Task: estimate the r2SCAN result for Pt<sub>3</sub>Ni<sub>4</sub>Ge<sub>4</sub> (P3m1, trigonal) (+0.8% axial strain in the [0001] direction).
Answer: mean atomic volume 14.2 Å3/atom

Task: estimate the PBEsol result for Co2Rh3Al4 (Pmmm).
Answer: mean atomic volume 15.9 Å3/atom

Q: What does WC give for FeCoPdNi (P2/m, monoclinic) (+0.5% isotropic strain within the (001) plane)?
A: The mean atomic volume is 12.0 Å3/atom.

Task: estimate the GFN1-xTB (tight binding) result for Ge<sub>3</sub>Si<sub>6</sub>C<sub>5</sub> (R3m, rhombohedral) (at 1 GPa) (remark: doubtful: it relaxed to a cell whose proportions differ from the given one's by over 8%).
Answer: mean atomic volume 14.1 Å3/atom

Q: What does HSE06 give for PdAuSn6 (R-3)?
A: The mean atomic volume is 24.8 Å3/atom.

Task: estimate the HSE06 result for NbAu (P4/mmm, tetragonal).
Answer: mean atomic volume 17.3 Å3/atom

Q: What does r2SCAN give for Sr<sub>4</sub>Sb<sub>2</sub>S (I4/mmm, tetragonal)?
A: The mean atomic volume is 37.1 Å3/atom.

Q: What does PBEsol give for SnGe<sub>2</sub>SiO<sub>8</sub> (P-4, tetragonal)?
A: The mean atomic volume is 16.9 Å3/atom.

Q: What does rVV10 give for tetragonal CHN (I4mm, tetragonal)?
A: The mean atomic volume is 12.4 Å3/atom.

Q: What does LDA give for SiP (R-3m, rhombohedral)?
A: The mean atomic volume is 19.4 Å3/atom.
In the lab, SiP (Cmc21) shows a volume of 20.64 Å³/atom (293 K, diffraction).

Task: estimate the SOGGA11 result for Cd<sub>3</sub>Hg<sub>2</sub>S<sub>3</sub>Te<sub>2</sub> (I-4m2, tetragonal).
Answer: mean atomic volume 32.2 Å3/atom

Q: What does HSE06 give for EuZnIn (Imm2, orthorhombic) (+0.8% isotropic strain within the (001) plane)?
A: The mean atomic volume is 26.7 Å3/atom.

Q: What does PBEsol give for Ag<sub>2</sub>AsOF<sub>5</sub> (Imm2, orthorhombic)?
A: The mean atomic volume is 17.1 Å3/atom.

Task: estimate the PBEsol result for MgVRh4Ga2 (P4/mmm).
Answer: mean atomic volume 13.6 Å3/atom

Task: estimate the r2SCAN result for Sc<sub>3</sub>GaAl<sub>2</sub>N<sub>6</sub> (Cm, monoclinic) (-1.6% axial strain in the [001] direction).
Answer: mean atomic volume 12.1 Å3/atom

Q: What does PBEsol give for Cs3ErV2O8 (P-3m1)?
A: The mean atomic volume is 18.6 Å3/atom.